Computed values

Sr2Cu3O5 (space group Immm, No. 71) by PET-OMat-S (machine-learned potential) → volume 12.8 Å³ per atom
NaMnAsO4 (space group I-4, No. 82) by r2SCAN → volume 15.7 Å³ per atom [measured: NaMnAsO4 (Pnma): volume 12.76 Å³/atom (diffraction)]
Au4Ga3Sb3 (space group P3m1, No. 156) by PET-OMAD-S (machine-learned potential) → shear modulus (Hill average) 6.82 GPa, Young's modulus (Hill average) 19.92 GPa, elastic constant C11 104.4 GPa, elastic constant C12 75.51 GPa, elastic constant C13 71.43 GPa, elastic constant C33 113.2 GPa
ScPt5Sb (space group P4/mmm) by SCAN+rVV10 → calculated band gap 0.00 eV
RhSBr (space group P3m1) by BEEF-vdW → elastic constant C33 20.00 GPa, elastic constant C44 2.85 GPa, Poisson's ratio (Hill average) 0.286
AgNi2AsO6 (space group R3), no spin by PBEsol → density of states within about 0.2 eV of the Fermi level 0.881 states/eV per atom, energy relative to the ferromagnetic start 124.7 meV per Ni atom
Be2SnPbP4 (space group I-4, No. 82) by optPBE-vdW → calculated band gap 0.23 eV
YTi2Ir2 (space group I4/mmm, No. 139) by PBEsol+DMFT → largest lasting moment of a d shell in the paramagnet 0.122 μB, largest instantaneous moment of a d shell 1.583 μB, mass enhancement of the quasiparticles 1.087
ZrCo5 (space group Cmmm, No. 65) by r2SCAN (remark: doubtful) → energy of formation -0.04 eV per atom
Rb3O4F (space group I4/mmm, No. 139) by TPSS (remark: doubtful: it includes the strain energy of another functional's geometry) → energy of formation -1.19 eV per atom
V2CrMn (space group Fm-3m, No. 225) by SOGGA11 → volume 12.8 Å³ per atom
Be2Zn5S7 (space group R3m) by PBEsol → mean electron mass 0.24 electron masses